First-principles data

As measured, VInO4 (C2/m) has a = 10.271, b = 9.403, c = 7.038 Å (powder X-ray diffraction, on the paper's own axes). monoclinic VInO<sub>4</sub> in C2/m was studied in HSE06, where its unit-cell parameter a equals 10.29 Å, its unit-cell parameter b equals 9.426 Å, its c equals 7.042 Å and its β angle of the conventional unit cell equals 104.7 °. A neutral Ag-on-Pt antisite (AgPt) (next to 4 Pt and 8 Zn) in Zn<sub>2</sub>AgPt<sub>3</sub> in P4/mmm (supercell size: 24 atoms) was studied in v2-sregTM, where its electronic DOS in a window of about ±0.4 eV centered on the Fermi energy equals 0.278 states/eV per atom. A neutral Au-on-Ni antisite (AuNi) in Sn<sub>4</sub>AgAuNi<sub>2</sub> in C2/m (supercell size: 32 atoms) was studied in r2SCAN, where its average outward displacement of the defect's nearest neighbors equals 0.130 Å and its largest displacement magnitude among host-lattice atoms equals 0.160 Å. Within rev-vdW-DF2, the PtSr<sub>2</sub>H<sub>6</sub> (110) surface in Cmce (7.7-Å-thick slab) is found to have an ionization potential (IP) of 4.20 eV. In experiments on bulk As2Se3 (amorphous), the optical gap is 1.8 eV (bulk glass). Within HISS, a 2D slab of As<sub>2</sub>Se<sub>3</sub> in P-3m1 (3-layer-thick film) is found to have a calculated E<sub>gap</sub> of 1.23 eV. the CuHf<sub>6</sub>As<sub>2</sub> (10-10) surface in P-62m (19.0-Å-thick slab) was studied in HSE06, where its electronic DOS in a window of about ±0.2 eV centered on the Fermi energy equals 0.592 states/eV per atom. Within HISS+SOC, a sheet of MoTe2 in P-6m2 (1 layer) is found to have an electron effective mass of 0.36 mₑ. Within HSEsol, the IrYSi (010) surface in Pnma (4.2-Å-thick slab) is found to have a work function of 2.72 eV.